Simulation summary

ordered In0.75Al0.25Sb (space group #160)
functional: HSE
theoretical largest gap near EF: 0.663 eV
theoretical energy separation between the highest filled and lowest empty states: 0.663 eV

ZnSnPAs (space group #24), selenium substitutional on arsenic, site fraction 1/8
functional: HSE
theoretical largest gap near EF: 0.941 eV
theoretical energy separation between the highest filled and lowest empty states: 0.000 eV

MgHgZn2Te4 (space group #160), neutral vacancy on the zinc sublattice (site 2 of 2), 32-atom simulation cell
functional: HSE
remark: doubtful: the moment doesn't fit the electron count, so bands are partly filled on this k-mesh
theoretical largest gap near EF: 1.282 eV
theoretical energy separation between the highest filled and lowest empty states: 0.000 eV
total magnetic moment per cell: 1 Bohr magnetons
maximum site-projected spin moment: 0.195 Bohr magnetons

MnPS3 (space group #12), tin substitutional on manganese, site fraction 1/6
functional: HSE03
theoretical largest gap near EF: 1.893 eV
theoretical energy separation between the highest filled and lowest empty states: 1.893 eV
total magnetic moment per cell: 5 Bohr magnetons
maximum site-projected spin moment: 4.476 Bohr magnetons
experiment: undoped MnPS3 (layered MPS3 structure, C2/m): band gap = 2.94 eV (5 K, optical)

Ca2CrTaO6 (space group #12), nickel substitutional on chromium, site fraction 1/4
functional: N12
remark: not the ground state
theoretical largest gap near EF: 0.681 eV
theoretical energy separation between the highest filled and lowest empty states: 0.000 eV

Sr5O4 (space group #87), barium substitutional on strontium (5-fold site), site fraction 1/20
functional: HSE
theoretical largest gap near EF: 2.322 eV
theoretical energy separation between the highest filled and lowest empty states: 0.454 eV

K2MgH4Cr2O10 (space group P-1), S substituting for O (site 2 of 5), 1 in 20
functional: r2SCAN+rVV10
theoretical largest gap near EF: 2.235 eV
theoretical energy separation between the highest filled and lowest empty states: 2.235 eV

Hg3Zn4Te7 (space group P1)
functional: HSE
theoretical largest gap near EF: 1.023 eV
theoretical energy separation between the highest filled and lowest empty states: 1.023 eV

α-CuGaO2, tellurium substitutional on copper, 25% Te doping
functional: DFT-LDA
theoretical largest gap near EF: 0.427 eV
theoretical energy separation between the highest filled and lowest empty states: 0.000 eV
experiment: undoped CuGaO2 (R-3m): band gap = 2.55 eV (powder, optical absorption)

Cd7Se5Te2 (space group #119), neutral vacancy on the cadmium sublattice (site 4 of 4), 28-atom simulation cell
functional: r²SCAN
theoretical largest gap near EF: 1.075 eV
theoretical energy separation between the highest filled and lowest empty states: 1.075 eV

In2Ga2BAs5 (space group #119)
functional: HSE
theoretical largest gap near EF: 0.557 eV
theoretical energy separation between the highest filled and lowest empty states: 0.557 eV

HfTi2SiO8 (space group #3), fluorine substitutional on oxygen (next to 1 Si), site fraction 1/16
functional: HSE
theoretical largest gap near EF: 2.920 eV
theoretical energy separation between the highest filled and lowest empty states: 1.160 eV
total magnetic moment per cell: 1 Bohr magnetons
maximum site-projected spin moment: 0.734 Bohr magnetons